Computed values

- Al2GaN3 (#36): MACE-MPA-0 (machine-learned potential) VRH shear modulus G 108.1 GPa, Young's modulus (Voigt–Reuss–Hill average) 269.1 GPa, ν_H 0.244, Vickers hardness predicted by an empirical model 16.33 GPa, longitudinal sound velocity v_l (polycrystalline) 8.760 km s⁻¹, speed of sound (shear waves, polycrystal) 5.096 km s⁻¹
- NbMo (Cmmm), (100) surface, 8.1 Å film: WC computed bandgap 0.00 eV
- FeCo, film, in (001) orientation,, slab thickness ca. 8 Å, Miller indices {110} in the underlying cubic lattice, Ru substitution at the outermost Fe positions: LDA vacuum work function 5.65 eV
- CdI2-type hafnium(IV) sulfide, point defect Te_{S}, on 1 of 18 sublattice sites: SevenNet-0+D3(BJ) (machine-learned potential) ΔE_sub 1.22 eV
- NaZnAs (P4/nmm), neutral Zn vacancy, 24-atom cell: r2SCAN computed widest band gap in the vicinity of the Fermi level 1.014 eV, computed E_LUMO − E_HOMO 0.000 eV
- TaNbCN (Pmm2), neutral Ta vacancy (next to 4 C and 2 N), 32-atom cell: r2SCAN electronic DOS in a window of about ±0.4 eV centered on the Fermi energy 0.446 states/eV per atom
- rock-salt scandium(III) nitride, point defect N_{i}[0], simulation box of 54 atoms: PBEsol maximum host-atom displacement 0.609 Å
- α-platinic oxide (#164), 2D slab, 1-layer-thick film: PBE+D3(BJ) valence band maximum below the vacuum level 7.00 eV
- ordered Ga0.5Al0.5N (#156), point defect V_{N}[0] (site 4 of 6), simulation box of 48 atoms: PBE (remark: doubtful) cell spin magnetic moment 0.188 μ_B, highest spin moment of any atom 0.026 μ_B
- ordered AlP0.6Sb0.4 (#119), point defect Zn_{Al} (site 2 of 3), dopant: Zn, 4%: PBEsol length of lattice vector a 4.036 Å, lattice constant c 29.00 Å, ⟨d_NN⟩ (dopant site, 4-fold coordination) 2.399 Å, relative variation of the volume per atom -0.300 %
- NiAs-type TiAs (P63/mmc), under -0.8% of biaxial strain in the (0001) plane: r2SCAN electronic DOS in a window of about ±0.4 eV centered on the Fermi energy 0.725 states/eV per atom
- SnRbCsI6 (#216), point defect Hf_{Sn}, on 1 of 4 sublattice sites: PBEsol length of lattice vector a 11.51 Å, ⟨d_NN⟩ (dopant site, 6-fold coordination) 2.826 Å, relative variation of the volume per atom 0.265 %
- Ni2FeBe (#123): SevenNet-0 (machine-learned potential) K_0 151 GPa
- Sr3As4 (Fdd2), (010) surface, 4.4 Å film: PBEsol E_vac − E_CBM 2.39 eV
- BiLaO2I2, point defect Sn_{Bi} in a sheet, on 1 of 4 sublattice sites: PBE+rVV10L (remark: doubtful: it includes the strain energy of another functional's geometry) ΔE_sub 0.71 eV
- AlNb2N3(100) slab (#12), thickness t = 4.7 Å: PBEsol electronic DOS in a window of about ±0.2 eV centered on the Fermi energy 0.524 states/eV per atom
- NiPtCo2Fe2 (#123): EAM (force field) lowest optical-branch frequency at the BZ center (negative for an imaginary mode) 109.2 cm⁻¹
- AgCo3(100) slab (#139), thickness t = 5.5 Å: PW91 (remark: doubtful: it includes the strain energy of another functional's geometry) specific surface energy 2.08 J/m^2
- Al2Cd (#71): RPBE (remark: doubtful: it relaxed to a cell whose proportions differ from the given one's by over 8%) computed bandgap 0.00 eV
- iron thiophosphate (FePS3) (#12): rev-vdW-DF2 (remark: doubtful: the moment doesn't fit the electron count, so bands are partly filled on this k-mesh) highest spin moment of any atom 3.090 μ_B; vs measured: ordered moment 4.52 μB (monoclinic layered, single crystal, for Fe, 2 K, single-crystal neutron diffraction)
- WTa(010) slab (#67), thickness t = 6.9 Å: r2SCAN electronic DOS in a window of about ±0.2 eV centered on the Fermi energy 0.925 states/eV per atom
- Ti2Te2P, B substituting for P in a sheet, 14.3% B: r2SCAN vacuum work function 5.06 eV
- PtIrSi2 (#26): PBEsol electronic DOS in a window of about ±0.2 eV centered on the Fermi energy 0.146 states/eV per atom
- ScCsF4(100) slab (#119), thickness t = 12.2 Å: PBE valence band maximum below the vacuum level 7.74 eV
- Na4RbCsB2O6 (#25): PBE (remark: doubtful) reciprocal of the direction-averaged inverse hole effective mass 2.678 m_e
- fcc elemental rhodium(111) slab, thickness t = 6.6 Å: PET-MAD-S 1.6 (machine-learned potential) specific surface energy 2.26 J/m^2
- TaHfTe4 (#10), 2D slab, 2-layer stack: rev-vdW-DF2 mean distance to the closest neighbouring atom 2.825 Å, thickness between the outermost atoms 10.38 Å, mean interlayer distance 6.741 Å
- SnMgCS (#160): r2SCAN computed bandgap 0.00 eV
- calcium subnitride (Ca2N) (#166), (11-20) surface, thickness t = 3.6 Å: r2SCAN specific surface energy 0.70 J/m^2
- mercury(II) selenide (HgSe) (#154), point defect P_{Se}, on 1 of 12 sublattice sites: PET-OMAD-S (machine-learned potential) ΔE_sub 1.08 eV
- GaSc3Zn2O8 (#166): PBEsol reciprocal of the direction-averaged inverse hole effective mass 1.422 m_e
- Hf3Ge2 (#127), vanadium incorporated on the hafnium sublattice (6-fold site), on 1 of 18 sublattice sites: PBEsol electronic DOS in a window of about ±0.4 eV centered on the Fermi energy 0.615 states/eV per atom